DFT results

crystal	symmetry	system	functional	remark	result	measured
ordered Mg0.5Zn0.5O	#160	(0001) in-plane biaxial strain of +1.2%	RPBE	-	energy relative to the unstrained structure 2.478 meV per atom; ⟨σ_∥⟩ (tension positive) 2.711 GPa	-
Ti2Fe4SnC	#123	-	SevenNet-l3i5 (machine-learned potential)	doubtful: it relaxed to a cell whose proportions differ from the given one's by over 8%	softest optical mode frequency at q = 0 (negative if unstable) -325.5 1/cm	-
AlB3N3P	Pmm2	-	r2SCAN+D3(BJ)	-	conduction-band effective mass 0.51 m_0	-
copper antimony disulfide	#12	-	PBEsol+D3(BJ)	-	electronic DOS g(E_F) 0.147 states/eV per atom	-
Sc2YAlN4	#8	-	GW (G0W0@PBEsol)	-	calculated min. direct gap 2.370 eV	-
scandium aluminate	#167	-	DFT-r2SCAN	-	calculated band gap 4.51 eV	-
Mn2ZnTe3	P-3m1	-	MACE-MPA-0 (machine-learned potential)	-	V/N 24.2 Å^3/atom	-
BiGe2SbS5	-	two-dimensional structure	BLYP	doubtful: it includes the strain energy of another functional's geometry	formation energy per atom -0.18 eV/atom	-
Ba3Ga3Si2NbO14	#150	sheared by +1.8% between the [1-100] and [0001] axes	PET-OMat-S (machine-learned potential)	-	energy relative to the unstrained structure 0.750 meV per atom; tangential stress 0.894 GPa	-
WSiC2	#156	-	PET-OMat-S (machine-learned potential)	-	V/N 11.7 Å^3/atom	-
magnesium tin nitride	#156	-	vdW-DF-C09	-	bulk modulus B_0 112 GPa	-
dyscrasite (Ag3Sb)	#25	+1.5% biaxial strain parallel to (001), zero out-of-plane strain	PET-OMAD-S (machine-learned potential)	-	energy relative to the unstrained structure 4.724 meV per atom; ⟨σ_∥⟩ (tension positive) 2.559 GPa	-
Fe8Co7Ni	#123	(001) in-plane biaxial strain of -1%	DFT-PBE	-	electronic DOS in a window of about ±0.4 eV centered on the Fermi energy 0.816 states/eV per atom; near-E_F spin polarization -60.56 %; largest single-site spin moment (m_max) 2.806 μ_B; energy relative to the unstrained structure 1.615 meV per atom; ⟨σ_∥⟩ (tension positive) -1.966 GPa	-
ZrVN2	#166	at a pressure of 6 GPa	DFT-r2SCAN	-	unit-cell edge length a 3.098 Å; c lattice constant 14.67 Å; mass per unit volume 6.953 g cm⁻³; mean nearest-neighbor separation 2.143 Å; minimum distance from V to its nearest neighbors 2.118 Å; longest V bond length in the first coordination shell 2.118 Å	-
h-scandium mononitride	-	uniaxially strained by -1% along [0001]	PBEsol0	-	calculated min. direct gap 2.905 eV	unstrained ScN (rock-salt, Fm-3m): smallest direct gap = 2.1 eV
NiAs-type molybdenum mononitride	#194	(0001) in-plane biaxial strain of +0.75%	DFT-r2SCAN	-	V/N 10.1 Å^3/atom	unstrained MoN (P63mc): volume = 10.01 Å³/atom (diffraction)
ordered W0.375Mo0.625N	#187	at a pressure of 5 GPa	DFT-r2SCAN	-	electronic DOS in a window of about ±0.4 eV centered on the Fermi energy 0.356 states/eV per atom	-
Ag2LiCl2Br	#156	+3% biaxial strain parallel to (0001), zero out-of-plane strain	PET-MAD-S 1.6+D3(BJ) (machine-learned potential)	-	energy relative to the unstrained structure 9.339 meV per atom; ⟨σ_∥⟩ (tension positive) 2.267 GPa	-
3C-silicon carbide	-	uniaxially strained by +3% along [110]	PW91	-	V/N 10.8 Å^3/atom	unstrained SiC (F-43m): volume = 10.35 Å³/atom (diffraction)
rutile hafnium dioxide	#136	-	PET-OMAD-S (machine-learned potential)	-	V/N 12.4 Å^3/atom	HfO2 (P21/c): volume = 11.53 Å³/atom (diffraction)
CsTe2Se6	R-3m	-	DFT-r2SCAN	-	unit-cell edge length a 9.587 Å; c lattice constant 24.29 Å; mass per unit volume 4.441 g cm⁻³; mean nearest-neighbor separation 2.728 Å	-
TiMo3S8	#187	(0001) in-plane biaxial strain of -3%	DFT-PBE	doubtful: the average over energy may be far from the value at the Fermi level itself, and can even change the other way	electronic DOS in a window of about ±0.4 eV centered on the Fermi energy 0.136 states/eV per atom	-
PbSnBi2	#187	-	rSCAN	doubtful: it includes the strain energy of another functional's geometry	formation energy per atom 0.17 eV/atom	-
HfSi3C2Ge2	#156	-	rVV10	-	V/N 15.5 Å^3/atom	-